orthorhombic TbGeBi (Cmcm) by PBEsol → formation energy from the elements -0.64 eV per atom
tetragonal La2FeAlO6 (I4/m), +3% equibiaxial strain in (001) by optB86b-vdW+SOC (remark: not the ground state) → maximum local spin moment 3.946 Bohr magnetons, largest orbital moment magnitude on any atom 0.022 Bohr magnetons
In4GaSb5 (R3m) by PET-MAD-S 1.6 (machine-learned potential) → incompressibility 44 GPa
rhombohedral Sn3TeSe5 (R3), +1.5% equibiaxial strain in (0001) by r2SCAN+rVV10 (remark: without LO-TO splitting) → highest optical phonon frequency at Γ 233 1/cm
tetragonal W2MoNi (P4/mmm) by PET-OMat-S (machine-learned potential) → frequency of the lowest Γ-point optical mode (negative values denote imaginary frequencies) 130.3 1/cm
orthorhombic HfZrTa2N2 (Imma) by r2SCAN → ρ 12.78 g/cm^3, average distance from each atom to its closest neighbor 2.149 angstrom, lattice parameter a 4.700 angstrom, unit cell dimension b 4.700 angstrom, unit-cell edge length c 15.52 angstrom, mean separation ⟨d⟩ between zirconium and its 5 closest neighbors 2.323 angstrom
tetragonal BaCuInSi2 (I-4m2) by HSE06 → theoretical energy gap 0.00 eV
orthorhombic nickel monosilicide (NiSi) (Immm) by MACE-MPA-0 (machine-learned potential) (remark: doubtful: it relaxed to a cell whose proportions differ from the given one's by over 8%; without LO-TO splitting) → highest optical phonon frequency at Γ 446 1/cm; vs observed: NiSi (Pnma): highest zone-centre phonon = 398 cm⁻¹ (film, Raman scattering at room temperature)
Sr5AsP7 (Cm) by r2SCAN → volume 26.3 Å^3/atom
orthorhombic titanium trialuminide (TiAl3) (Pmmm), lattice parameters set to NiAl3 values by rev-vdW-DF2 → near-Fermi-level density of states (DOS, window half-width ≈ 0.2 eV) 0.525 states/eV per atom, average Fermi velocity 3.352 10⁵ m/s
HfZr2SnO8 (P-42m) by HSE06 (remark: doubtful) → harmonic mean of the directional hole effective masses 1.905 m₀
rhombohedral MgCd2ZnS4 (R3m) by PBEsol (remark: without LO-TO splitting) → highest optical phonon frequency at Γ 370 1/cm
MoSi2-type Cr2Al, uniaxially strained by +1% along [100] by PET-OMat-S (machine-learned potential) → frequency of the lowest Γ-point optical mode (negative values denote imaginary frequencies) 221.7 1/cm
orthorhombic K2Al2Po3Te (Fmm2) by MS1 → formation energy from the elements -0.64 eV per atom
monoclinic Sc4PAsBi2 (P2/m) by PBEsol → incompressibility 80 GPa
orthorhombic In3B2As5 (Imm2) by HSE06 → theoretical energy gap 0.57 eV
YFe2Ga2C (P4/mmm), +1.5% biaxial strain in the (001) plane by LDA → theoretical energy gap 0.00 eV
monoclinic Na2YAsO4 (P2/m) by WC → harmonic mean of the directional hole effective masses 1.017 m₀
trigonal TiMoS2Te2 (P3m1), under +1.5% shear between [11-20] and [0001] by r2SCAN+D3(BJ) → frequency of the lowest Γ-point optical mode (negative values denote imaginary frequencies) 23.80 1/cm
LuHI (R-3m) by rVV10 → theoretical energy gap 0.00 eV
monoclinic NaY2AgSe4 (P2/m) by SevenNet-l3i5 (machine-learned potential) → volume 25.3 Å^3/atom
CdAl4As4S (R3m), +1% biaxial strain in the (10-10) plane by r2SCAN → theoretical energy gap 1.86 eV
tetragonal AuAsO4 (I-4) by MACE-MPA-0 (machine-learned potential) → elastic stiffness constant C44 22.24 GPa, Poisson's ratio from the Hill-averaged bulk and shear moduli 0.193, aggregate compressional wave velocity VP 3.423 km/s, vt (polycrystal) 2.113 km/s, Debye temperature (elastic) 283.0 K
tetragonal FeGa2Se4 (I-4) by PBEsol → net spin moment 0.57 μB/atom
hexagonal WNi3 (P63/mmc) by PBEsol (remark: without LO-TO splitting) → highest optical phonon frequency at Γ 271 1/cm
tetragonal RbCl2F (P4/mmm) by LAK → volume 26.4 Å^3/atom
tetragonal LaCu2BiO2Se2 (P4mm), +1.5% equibiaxial strain in (100) by r2SCAN+D3(BJ) → volume 17.7 Å^3/atom
SrGe2 (I41/amd) by PBEsol → formation energy from the elements -0.52 eV per atom
LaLuO3 (Pmn21) by r2SCAN → direction-averaged optical dielectric constant 4.634, direction-averaged n(0) 2.153
trigonal WMo3SSe7 (P3m1), pressurized to 4.5 GPa by HSE06+D3(BJ) → theoretical lowest direct band-gap energy E_dir 1.567 eV
tetragonal YLuV2Se8 (I-4), (001) in-plane biaxial strain of +1.5%, no out-of-plane cell relaxation by r2SCAN → frequency of the lowest Γ-point optical mode (negative values denote imaginary frequencies) 48.52 1/cm
tetragonal NiPtCu8 (P4/m), +0.8% equibiaxial strain in (001) by r2SCAN (remark: doubtful) → near-Fermi-level density of states (DOS, window half-width ≈ 0.2 eV) 0.428 states/eV per atom